Simulation summary

AgGaSi2P4 (No. 121) was studied in HSE06+D3, where its formation energy equals -0.2 eV per atom. ZrNb2W(110) (No. 225) was studied in DFT-PBEsol, where its vacuum work function equals 4.4 eV. Within DFT-r2SCAN, Ir2P (Fm-3m) is found to have a B_0 of 303 GPa. Experimentally, it has a bulk modulus of 306 GPa (cubic anti-fluorite (CaF2-type), 300 K, synchrotron powder XRD in diamond anvil cell). (B3P4H16)(BF4) (P21/m) was studied in r2SCAN+rVV10, where its net magnetic moment μ equals 0.0 Bohr magnetons per atom. Within r2SCAN+rVV10, 1T-HfSe2 (No. 164) is found to have an atomic volume of 25 Å³/atom. Cu2SiF8 (C2/m) was studied in r2SCAN+U+rVV10, with HSE06's ε∞, where its maximum zone-center phonon frequency with LO-TO splitting equals 832 cm^-1 and its total width of the hyperbolic bands equals 286 cm^-1. Within DFT-r2SCAN, Lu2Ta3N4 (I4/mmm) is found to have a net magnetic moment μ of 0.0 Bohr magnetons per atom. Sc2Nb2VIn (P4/mmm) was studied in DFT-PBEsol, where its D_calc equals 6.47 g/cc, its signed distance to the hull of all other phases (positive above) equals 139 meV per atom and its DOS at E_F equals 1.32 per eV per atom. Within DFT-HSE06, β-Ga2O3 is found to have a κ_L along a at 300 K (HSE06, BTE) of 12.56 W/(m·K), a lattice contribution to the thermal conductivity along b at 300 K (Boltzmann transport, HSE06 hybrid functional) of 20.67 W/(m·K), a HSE06 lattice thermal conductivity κ_lat in the c direction at 300 K from the phonon Boltzmann equation of 15.57 W/(m·K), a HSE06 BTE mean free path Λ_50 at 50% thermal conductivity accumulation at 300 K of 67.4 nm, an average lattice thermal conductivity without isotope scattering at 300 K from the Boltzmann transport equation using HSE06 of 16.49 W/(m·K) and a HSE06-BTE ratio of four-phonon to total scattering for heat-conducting modes at T = 300 K of 6.0 %. Experiment gives it a thermal conductivity of 21 W/(m K) (β). Cu5V2O8 (No. 81) was studied in r2SCAN+U, where its shear modulus equals 19 GPa and its Young's modulus (Y) equals 52 GPa. Within DFT-r2SCAN, CsAu2Cd2 (No. 139) is found to have a median-to-maximum ratio of the plasma frequencies along the three principal axes of 1, an integrated solar absorptance A_sol of an optically flat surface of 42 %, a −Re(ε)/Im(ε) at a wavelength of 1550 nm of 1.00, a reflectance at 1550 nm of 77 % and a reflectivity difference ΔR between polarisations at λ = 1550 nm of 22 points. La5Ni2B2N5 (No. 139) was studied in r2SCAN, with independent particles, where its thin-film extinction coefficient (k) at λ = 248 nm equals 1.06 and its 248 nm refractive index (RI) of the film equals 2.49. ThCr2Si2-type ScCo2Si2 was studied in DFT-r2SCAN, where its bulk resistivity at room temperature equals 14 uOhm cm. HgGaAlSiAs4 (I-4) was studied in DFT-r2SCAN, where its atomic volume equals 23 Å³/atom. Within r2SCAN+rVV10, Ga2Te3 (No. 122) is found to have a net magnetic moment μ of 0.0 Bohr magnetons per atom. Within DFT-r2SCAN, Ge3Si(100) (No. 122) is found to have an E_surf of 1.2 J/m². Sc3GeB (No. 127) was studied in DFT-r2SCAN, where its net magnetic moment μ equals 0.0 Bohr magnetons per atom. Within DFT-r2SCAN, Zn3Si2O7 (No. 4) is found to have a shear modulus of 33 GPa and a Young's modulus (Y) of 86 GPa. The (110) surface of InN (F-43m) was studied in r2SCAN+rVV10, where its E_surf equals 1.7 J/m². Within DFT-HSE06, beta-Y2Si2O7 (No. 12) is found to have a theoretical band gap E_g of 6.6 eV. Within r2SCAN+rVV10, MoN2H2(0001) (No. 194) is found to have an E_vac − E_VBM of 3.1 eV. PdBr2 (No. 14) was studied in r2SCAN's bands fitted to HSE06's (with spin-orbit coupling), where its SOC-included HSE06 gap of the input bands equals 2.26 eV. Pb5Cu2Se6 (No. 12) (wavelength: 248) was studied in HSE06 with independent particles, at long wavelengths, where its independent-particle refractive index n(λ → ∞) from the HSE06 band structure equals 3.76 and its static birefringence Δn (HSE06, IPA) equals 0.063. Within DFT-r2SCAN, Fe3Ni2Cu3(104) (No. 123) is found to have a vacuum work function of 4.9 eV. Within r2SCAN, from the optical spectrum, Ca3NdO4 (No. 221) is found to have a Drude plasma frequency of 4.13 eV. Cs2SrGeO4 (No. 14) (temperature: 300) was studied in Boltzmann equation in PET-MAD, on a structure that the potential relaxed and DFT didn't, where its isotropic average of the lattice thermal conductivity κ_l at 300 K from MLP-based BTE calculations equals 0.76 W/(m·K), its phonon thermal conductivity in the direction of highest conductivity at 300 K from Boltzmann transport calculations with an ML potential equals 0.80 W/(m·K), its lowest principal lattice thermal conductivity (LTC) at 300 K from a phonon BTE calculation with a machine learning potential (MLP) equals 0.74 W/(m·K), its ratio of maximum to minimum directional lattice thermal conductivity at 300 K from the Boltzmann transport equation with a machine learning interatomic potential equals 1.09, its isotopically pure mean κ_L at 300 K (MLIP, BTE) equals 0.76 W/(m·K) and its phonon ⟨Γ/ω⟩ at 300 K (MLIP, BTE) equals 4.53 %. Within r2SCAN+rVV10, from the Fermi surface, HgCd2Zn2 (No. 166) is found to have an average plasma frequency of 8.46 eV. Within DFT-r2SCAN, TaVMn2 (No. 225) is found to have a D_calc of 10.98 g/cc, a signed distance to the hull of all other phases (positive above) of 91 meV per atom, an atomisation energy per atom of 4.86 eV per atom and a DOS at E_F of 0.27 per eV per atom. Within DFT-r2SCAN, TiNbVB6 (No. 187) is found to have a B_0 of 264 GPa. Ru5Si3(104) (No. 123) was studied in DFT-r2SCAN, where its vacuum work function equals 5.1 eV. Within DFT-r2SCAN, YMoN3 (C2/c) is found to have an atomic volume of 15 Å³/atom. Within DFT-PBEsol, SrRhGa2Al4 (No. 123) is found to have a net magnetic moment μ of 0.0 Bohr magnetons per atom.